DFT results

- CaZn2Cu3 in Cmmm: PBE calculated band gap E_g 0.0 eV
- B2PN, 2D sheet, uniaxial strain of -1.6% parallel to the shortest primitive vector: PBE reciprocal of the direction-averaged inverse hole effective mass 0.300 mₑ, ΔE vs. the undeformed cell 5.074 meV per atom, 2D uniaxial stress σ (positive in tension) -2.749 N/m
- 2H-WS2 in P6_3/mmc, (0001) biaxial strain, ε_∥ = +3%, ε_⊥ = 0: rVV10 (remark: without LO-TO splitting) top zone-centre optical mode 401 1/cm; vs experimental value: WS2 (P63/mmc): highest zone-centre phonon = 438 cm⁻¹ (at 300 K, by infrared reflectance, on a pressed pellet)
- InCu7O4 in C2/m: PBEsol average volume per atom 14 Å³/atom